Computed values

## intermetallic RuRh2Pt (I-4m2, no. 119)
PET-OMAD-S (machine-learned potential) results
lowest optical-branch frequency at the BZ center (negative for an imaginary mode): 162.8 cm^-1

## Fe2PtPdNi2 (P4/mmm)
GGA-PBEsol results
v_t (polycrystal): 2.745 km/s
Θ_D (elastic): 395.9 K

## Sc4CoNi3 (P4/mmm), Al substituting for Ni (site 2 of 2), 1 in 12
MS-B86bl results
near-Fermi-level density of states (DOS, window half-width ≈ 0.4 eV): 0.607 states/eV per atom
degree of spin polarisation around E_F: 2.39 %
maximum spin magnetic moment on a single atom: 1.067 Bohr magnetons

## Rb2NbBr2I4 (C2/m)
GGA-PBEsol results
remark: without LO-TO splitting
highest Γ-point phonon frequency: 235 cm^-1

## zirconium trisulfide (ZrS3), Cl-for-S substitution (Cl_S) (3-fold site) in a sheet, 4.17% Cl
HSEsol results
remark: doubtful: a missing or small moment may come from starting with too little spin, or none
calculated width of the largest electronic gap close to E_F: 0.785 eV
calculated ε(lowest unoccupied) − ε(highest occupied): 0.000 eV
net spin magnetization integrated over the cell: 0.000 Bohr magnetons
maximum spin magnetic moment on a single atom: 0.000 Bohr magnetons

## 2H-tungsten disulfide (P6_3/mmc, no. 194), 2D slab, 3 layers
HSE06@PBE results
calculated lowest direct bandgap: 2.292 eV
experiment: bulk WS2 (P63/mmc): smallest direct gap = 1.97 eV (spectroscopic ellipsometry)

## cesium lead arsenide (CsPbAs) (R3m, no. 160), (010)-oriented surface, 10.9 Å film
HISS results
calculated lowest direct bandgap: 1.108 eV

## Sr3SiO (Pnma, no. 62)
GGA-PBEsol results
mean atomic volume: 25 Å^3/atom
experiment: volume = 25.54 Å³/atom (diffraction)

## calcium molybdenum oxide (Ca6MoO8) (Fm-3m, no. 225), neutral interstitial H atom (H_i), 30-atom cell
r²SCAN results
near-Fermi-level density of states (DOS, window half-width ≈ 0.4 eV): 0.078 states/eV per atom
degree of spin polarisation around E_F: 99.91 %
net spin magnetization integrated over the cell: 5 Bohr magnetons
maximum spin magnetic moment on a single atom: 1.758 Bohr magnetons

## HfPd5Cu2 (I4/mmm)
GGA-PBEsol results
near-Fermi-level density of states (DOS, window half-width ≈ 0.2 eV): 0.196 states/eV per atom
G_H: 75.29 GPa
modulus of elasticity (Hill average): 199.9 GPa
elastic stiffness coefficient c11: 288.2 GPa
elastic stiffness coefficient c12: 122.5 GPa
elastic stiffness coefficient c13: 172.6 GPa

## InAl2P2As (I-4m2, no. 119)
GGA-PBEsol results
remark: doubtful
average electron effective mass: 0.33 mₑ

## erbium silver tungsten oxide (ErAgW2O8) (C2/m, no. 12), neutral O vacancy (V_O) (site 1 of 5), 24-atom cell
HSE results
calculated ε(lowest unoccupied) − ε(highest occupied): 2.132 eV
net spin magnetization integrated over the cell: 6 Bohr magnetons
maximum spin magnetic moment on a single atom: 2.970 Bohr magnetons

## KRhO2 (R-3m), Pt substituting for Rh, 1 in 7
LAK results
net spin magnetization integrated over the cell: 1 Bohr magnetons
maximum spin magnetic moment on a single atom: 0.634 Bohr magnetons

## rhodium telluride (Rh2Te) (P31m, no. 157), neutral Te vacancy (V_Te) (site 2 of 2), 27-atom cell
HSE results
near-Fermi-level density of states (DOS, window half-width ≈ 0.4 eV): 0.545 states/eV per atom

## bismuth indium telluride (Bi3InTe6) (Cmc2_1, no. 36)
LDA results
remark: doubtful: it includes the strain energy of another functional's geometry
ΔE_f: -0.1 eV per atom

## ScSbSe2Te (P1), Sn substituting for Sb (next to 6 Se), 1 in 6
HSE06+D3(BJ) results
ΔE_sub: -0.2 eV